Computed values

[r2SCAN] Y5Ge3 (P6_3/mcm), Pd_{Ge} defect, 1 in 12: substitutional energy = 1.15 eV
[r2SCAN] niobium monosulfide (P3m1), Cu_{Nb} defect, 1 in 18: substitutional energy = 1.43 eV
[r²SCAN+rVV10] Na2FeSe2 (Ibam), Al substituting for Fe, 1 in 6 (remark: not the ground state): total spin moment per cell = 19 Bohr magnetons, largest local spin magnetic moment μ_spin = 3.369 Bohr magnetons
[r²SCAN+SOC] Ba2Au5Ga (I4mm): near-Fermi-level density of states (DOS, window half-width ≈ 0.2 eV) = 0.386 states/eV per atom
[r2SCAN] FePdNi (P-6m2): unit cell dimension a = 4.115 Å, unit-cell parameter c = 2.595 Å, calculated density = 9.641 g/cc, ⟨d_NN⟩ = 2.449 Å, mean Fe–neighbor distance (11 nearest neighbors) = 2.596 Å
[MACE-MPA-0 (machine-learned potential)] Ti5Ga2C3 (R-3m), neutral Ti-on-Ga antisite, 40-atom cell, from the pure elements: formation energy E_f = 1.48 eV
[PBEsol] LaY5As6 (C2/m), (010) surface, 18.5 Å film: surface energy = 1.48 J/m²
[PBEsol] CdHgOSe (Pca2_1): enthalpy of formation = -0.53 eV per atom
[PBEsol] Sc4PdNi3 (R-3m), Ag_{Pd} defect, 1 in 4: near-Fermi-level density of states (DOS, window half-width ≈ 0.4 eV) = 0.700 states/eV per atom
[HSE06] Ag2CuSbSe4 (I-42m), (100) surface, 8.6 Å film: calculated band-gap energy = 0.00 eV
[PBEsol+D4] Li2UN2 (P-3m1), (11-20)-oriented surface, 5.2 Å film: work function Φ = 3.01 eV
[r2SCAN] Hf3TaNi2 (Fmm2), (1 1 0)-oriented surface, 6.6 Å film: work function Φ = 3.87 eV
[TASK] At2Br (C2): m_e* = 0.94 m_0
[r2SCAN] tritin tetroxide (P2_1/c), Au_{Sn} defect (3-fold site), 1 in 12: calculated widest band gap in the vicinity of the Fermi level = 0.451 eV, calculated HOMO-LUMO energy gap ΔE_HL = 0.000 eV [measured: Sn3O4 (P21/c): band gap 2.46 eV (powder, nanostructure, UV-vis diffuse reflectance)]
[r2SCAN] TiNbAlC (P-3m1), Vac_{C}[0] defect (next to 6 Ti), 32-atom cell: near-Fermi-level density of states (DOS, window half-width ≈ 0.4 eV) = 0.415 states/eV per atom
[PBEsol] Mo4GaGeC2 (P-6m2), (11-20)-oriented surface, 7.7 Å film: near-Fermi-level density of states (DOS, window half-width ≈ 0.2 eV) = 0.613 states/eV per atom
[TM] SrMgGa4, (10-10)-cut slab, about 12 Å thick (on the ordered crystal's own axes), with Pb for the outermost Ga: work function Φ = 3.89 eV
[HSE06] Ca2ZnNAs (P2_1/m): calculated band-gap energy = 1.50 eV
[vdW-DF3-opt1] AuCuSi (F-43m): near-Fermi-level density of states (DOS, window half-width ≈ 0.2 eV) = 0.361 states/eV per atom, mean magnitude of the group velocity on the Fermi surface = 11.21 10⁵ m/s, Hill-averaged shear modulus G_H = 27.75 GPa, Hill Young's modulus E_H = 77.81 GPa, C11 = 160.4 GPa, C12 = 118.0 GPa
[PBEsol] Y2NiGe2 (C2/m): mean Ge–neighbor distance (2 nearest neighbors) = 2.466 Å
[AM05] CoGaGe, (110)-cut slab, about 10 Å thick (on the ordered crystal's own axes), with Mn for the outermost Co: work function Φ = 4.12 eV
[LDA] scandium bromide (R-3), nanosheet, 3 layers: electron affinity = 4.63 eV
[optB86b-vdW] RuIrO4 (I4_1md), (1 1 0)-oriented surface, 8.9 Å film (remark: doubtful: it includes the strain energy of another functional's geometry): surface energy = 2.21 J/m²
[PBEsol] AgSbH6 (Fm-3m): mean atomic volume = 12.7 Å^3/atom
[PBEsol] Au4CuGa, (010)-cut slab, about 11 Å thick ({001} on the underlying tetragonal axes), with Pd for the outermost Au: work function Φ = 5.01 eV
[PBEsol+D3(BJ)] ε-InSe (P-6m2), sheet, 2 layers: m_e* = 0.15 m_0
[r²SCAN+D4] lanthanum disilicate (C2/m), (1 1 0)-oriented surface, 17.0 Å film: surface energy = 0.98 J/m²
[GAM] Cd5Se4Te (I-4), (100) surface, 19.5 Å film: VBM depth below vacuum = 5.34 eV
[PBEsol] α-Ta2C (P-3m1): near-Fermi-level density of states (DOS, window half-width ≈ 0.4 eV) = 0.276 states/eV per atom
[r2SCAN] cubic double perovskite strontium gallium tantalate, P_{O} defect, 1 in 18 (remark: doubtful: the cell's symmetry or starting geometry may have kept it from a lower structure): calculated widest band gap in the vicinity of the Fermi level = 1.192 eV, calculated HOMO-LUMO energy gap ΔE_HL = 0.353 eV
[r²SCAN+rVV10] Cs2RuO2Cl4 (I4/mmm), (1 0 0)-oriented surface, 14.5 Å film: VBM depth below vacuum = 6.59 eV
[r²SCAN+D3(BJ)-ATM] MgCd4HgTe6 (Cm): calculated widest band gap in the vicinity of the Fermi level = 1.011 eV, calculated HOMO-LUMO energy gap ΔE_HL = 1.011 eV